Calculated properties

gamma-TiAl [P4/mmm, no. 123], uniaxial strain ∥ [001]: -3%, transverse dimensions constant / DFT (r2SCAN) (remark: without LO-TO splitting) / highest zone-center phonon frequency: 340 cm-1
InScCu2O2Te2 [P4mm, no. 99], at p = 15 GPa / DFT (r2SCAN) (remark: without LO-TO splitting) / highest zone-center phonon frequency: 573 cm-1
BaSr2ZnSi2O8 [P-3m1], -2.25% biaxial strain in the (11-20) plane, other dimensions held / DFT (r2SCAN) (remark: without LO-TO splitting) / highest zone-center phonon frequency: 1054 cm-1
Hf3NiN [Cmcm] / DFT (r2SCAN) (remark: without LO-TO splitting) / highest zone-center phonon frequency: 509 cm-1
BN [F-43m], +2.4% uniaxial strain along [001] / AM05 (remark: without LO-TO splitting) / highest zone-center phonon frequency: 1036 cm-1; vs lab value: unstrained BN (F-43m): highest zone-centre phonon = 1054 cm⁻¹
Ge2STe3 [Cm], +1.6% biaxial strain in the (001) plane, other dimensions held / r2SCAN+D3(BJ) (remark: doubtful: a control may not isolate what it is meant to, or may not be quite as described; without LO-TO splitting) / highest zone-center phonon frequency: 379 cm-1
Sc2GeSe [R-3m, no. 166] / hybrid DFT (HSE06) (remark: without LO-TO splitting) / highest zone-center phonon frequency: 264 cm-1
Y4LiZn [P4/mmm, no. 123] / MACE-MPA-0 (machine-learned potential) (remark: without LO-TO splitting) / highest zone-center phonon frequency: 291 cm-1
Ti4MoV3C4 [R3m, no. 160] / PET-OMAD-S (machine-learned potential) (remark: without LO-TO splitting) / highest zone-center phonon frequency: 732 cm-1
PbP [C2/m, no. 12] / rVV10 (remark: without LO-TO splitting) / highest zone-center phonon frequency: 431 cm-1
LaAg2HgSi [I4mm, no. 107] / DFT-PBEsol (remark: without LO-TO splitting) / highest zone-center phonon frequency: 297 cm-1
zinc-blende MgSe [F-43m, no. 216], -2.25% isotropic strain within the (110) plane / DFT-PBEsol (remark: without LO-TO splitting) / highest zone-center phonon frequency: 282 cm-1
IrRhIn2 [Pmmm, no. 47] / DFT-PBEsol (remark: without LO-TO splitting) / highest zone-center phonon frequency: 201 cm-1
Hf6CO2 [P-31m, no. 162] / MACE-MPA-0 (machine-learned potential) (remark: without LO-TO splitting) / highest zone-center phonon frequency: 449 cm-1
ScCu2GaO4 [P-3m1, no. 164] / DFT-PBEsol (remark: without LO-TO splitting) / highest zone-center phonon frequency: 744 cm-1
Pb2SnS2Se [P3m1, no. 156] / PET-OMat-S (machine-learned potential) (remark: without LO-TO splitting) / highest zone-center phonon frequency: 215 cm-1
MoAl5 [P6322, no. 182] / DFT (r2SCAN) (remark: without LO-TO splitting) / highest zone-center phonon frequency: 420 cm-1
MgHfPd2 [Fm-3m, no. 225], +3% isotropic strain within the (111) plane / DFT (r2SCAN) (remark: without LO-TO splitting) / highest zone-center phonon frequency: 278 cm-1
MgTiAuPd [F-43m] / DFT-PBEsol (remark: without LO-TO splitting) / highest zone-center phonon frequency: 280 cm-1
Rb2InBi [Cmcm, no. 63], fixed Rb2AuBi cell / DFT (r2SCAN) (remark: without LO-TO splitting) / highest zone-center phonon frequency: 134 cm-1
Mg4GaSn [P4/mmm] / rVV10 (remark: without LO-TO splitting) / highest zone-center phonon frequency: 235 cm-1
AuGeAs2 [C2/m], +1.5% biaxial strain in the (010) plane, other dimensions held / hybrid DFT (HSE06) (remark: without LO-TO splitting) / highest zone-center phonon frequency: 263 cm-1
InSn [P4/mmm, no. 123], at p = 3 GPa / DFT-PBEsol (remark: without LO-TO splitting) / highest zone-center phonon frequency: 113 cm-1
GaAl2N3 [P4/nmm, no. 129], at p = 10 GPa / DFT (r2SCAN) (remark: without LO-TO splitting) / highest zone-center phonon frequency: 861 cm-1